Calculated properties

| Compound | Space group | Case | Functional | Result | experimental value |
|---|---|---|---|---|---|
| hexagonal LaCl3 | P6_3/m, no. 176 | - | r²SCAN | total magnetic moment per atom 0.00 μB per atom | - |
| CsBi2CuS4 | P-3m1 | - | r2SCAN+rVV10 | density 5.42 g/cm^3; E_hull (compound itself excluded from the hull) 85 meV/atom; cohesive energy (E_coh) 3.38 eV per atom | - |
| TaCoGe | Pnma | compare: structure | PBEsol against the same structure | PBEsol energy relative to the lower-energy structure in its trial report 53 meV/atom | - |
| YRhGe | Pnma | - | r²SCAN | density 7.83 g/cm^3; cohesive energy (E_coh) 5.53 eV per atom; total DOS at the Fermi energy 0.398 per eV per atom | - |
| cubic NaTl2GaF6 | Fm-3m, no. 225 | - | G0W0 with spin-orbit coupling | calculated bandgap 7.15 eV | - |
| orthorhombic Ba4AsCl5 | Immm, no. 71 | - | HSE06 under pressure (with r2SCAN+rVV10's cells and pressures) | change in the lowest direct HSE06 energy gap per unit volumetric strain 1.52 eV | - |
| orthorhombic VPtSi | Pnma, no. 62 | - | r²SCAN | density 10.53 g/cm^3; E_hull (compound itself excluded from the hull) -95 meV/atom; cohesive energy (E_coh) 5.79 eV per atom | - |
| cubic Cs2KBiCl6 | Fm-3m, no. 225 | - | HSE06 | calculated minimum direct energy gap 4.99 eV | optical gap = 3.35 eV (powder, diffuse reflectance) |
| monoclinic LiMg2Mn2Te5 | C2, no. 5 | - | r²SCAN | formation enthalpy -0.77 eV per atom | - |
| AgScSe2 | R-3m | - | r2SCAN+rVV10 | density 5.95 g/cm^3; E_hull (compound itself excluded from the hull) 38 meV/atom; cohesive energy (E_coh) 4.44 eV per atom | AgScSe2 (orthorhombic, AgErSe2 type, P212121): density = 5.33 g/cm³ (X-ray density) |
| Tl2AgSbS4 | Cc | - | r2SCAN+rVV10 | formation enthalpy -0.28 eV per atom | - |
| orthorhombic YNiSi | Pnma, no. 62 | - | PBEsol | density 5.89 g/cm^3; total DOS at the Fermi energy 0.61 per eV per atom | - |